First-principles data

Calculations on Nb in Im-3m with DFT (LDA) yield an electronic DOS in a window of about ±0.2 eV centered on the Fermi energy of 1.445 states/eV per atom and an average electron speed at the Fermi level of 5.846 10⁵ m/s. With DFT (PBEsol), we obtain for the (10-10) surface of cinnabar HgTe in P3121 (10.4 Å film) a calculated minimum direct energy gap of 0.346 eV. In the lab, bulk HgTe (F-43m) shows a band gap of 0 eV (a semimetal, at an unstated temperature). Calculations on the (100) surface of TiO2(B) in C2/m (5.8 Å film) with DFT (r2SCAN) yield a surface formation energy of 0.54 J/m². Measurements on TiO2 (rutile, P42/mnm) find a mean surface energy of 2.2 J/m² (anhydrous surface). Calculations on a neutral sodium vacancy in cubic sodium hexafluorobismuthate (NaBiF₆) in #225 (32-atom cell) with vdW-DF (remark: doubtful) yield a net μ_spin per cell of 0.996 Bohr magnetons. Calculations on a freestanding sheet of monoclinic ordered As₂S₁.₅Se₁.₅ in #8 (2 layers) with DFT (LDA) yield a hole effective mass m_h* harmonically averaged over directions of 0.390 m0. Calculations on a freestanding sheet of monoclinic ordered Hf₀.₅Zr₀.₅Se₂ in #12 (1 layer) with HSEsol yield a valence band maximum below the vacuum level of 6.04 eV. Calculations on a freestanding sheet of CdI2-type tin(IV) selenide (3 layers) with GLLB-SC yield a calculated electronic band gap of 1.34 eV. Experiment gives bulk SnSe2 (P-3m1) a band gap of 1.02 eV. With HSE06@PBE, we obtain for a neutral oxygen vacancy in alpha-lithium metaaluminate (under -0.75% of biaxial strain in the (0001) plane ({111} on the underlying cubic axes), 28-atom cell) a calculated largest spacing between adjacent energy levels near the Fermi level of 5.415 eV and a calculated HOMO-LUMO gap of 5.415 eV. With DFT (PBEsol), we obtain for trigonal Zn₃Cd₂MgO₆ in #157 a hole effective mass m_h* harmonically averaged over directions of 0.399 m0, an arithmetic mean of the Voigt and Reuss shear moduli of 30.59 GPa, a Young's modulus E in the Hill approximation of 84.75 GPa, a maximum phonon frequency at Γ (simulation cell) of 567.1 1/cm, an excess enthalpy over a mechanical mixture of P3m1 CdZnO₂ and P3m1 MgZnO₂ of -6.363 meV per atom and a ν (Hill average) of 0.385. Calculations on a neutral Au-on-Cu antisite (12-fold site) in AuCuSb in Pmm2 (24-atom cell) with DFT (PBEsol) yield an electronic DOS in a window of about ±0.4 eV centered on the Fermi energy of 0.343 states/eV per atom. Calculations on trigonal Zr₂HfCN₂ in #156 with DFT (PBEsol) yield an electronic DOS in a window of about ±0.4 eV centered on the Fermi energy of 0.277 states/eV per atom, an arithmetic mean of the Voigt and Reuss shear moduli of 176.0 GPa, a Young's modulus E in the Hill approximation of 431.9 GPa, an elastic constant C11 of 491.6 GPa, an elastic constant C12 of 137.1 GPa and an elastic constant C13 of 164.4 GPa. Calculations on a sulfur-for-phosphorus substitution (next to 1 Al and 3 In) in trigonal AlIn₂P₃ in #156 (1 in 12) with PBE+D3(BJ) (remark: doubtful) yield a calculated largest spacing between adjacent energy levels near the Fermi level of 0.803 eV. With DFT (PBEsol), we obtain for the (100) surface of TaNb3S8 in Cmmm (8.5 Å film) a workfunction of 5.23 eV. With DFT (PBEsol), we obtain for a nitrogen-for-oxygen substitution (next to 4 Y) in trigonal ScY₃O₆ in #156 (1 in 18) a cell length a of 3.587 Å, a c lattice constant of 11.40 Å, an average of the 4 shortest interatomic distances from the doping site of 2.238 Å and an atomic volume change ΔΩ/Ω_0 of 0.650 %. Calculations on the (100) surface of monoclinic elemental silver (Ag) in #12 (8.8 Å film) with DFT (PBEsol) yield an electronic DOS in a window of about ±0.2 eV centered on the Fermi energy of 0.338 states/eV per atom. Calculations on cubic ordered Cd₀.₇₅Hg₀.₂₅Te in #215 with DFT (PBEsol) yield a crystal density of 6.356 g cm⁻³, a mean nearest-neighbor separation of 2.811 Å, a cell length a of 6.494 Å, an average distance d_avg from Hg to the 4 nearest atoms of 2.820 Å and an average distance d_avg from Cd to the 4 nearest atoms of 2.809 Å.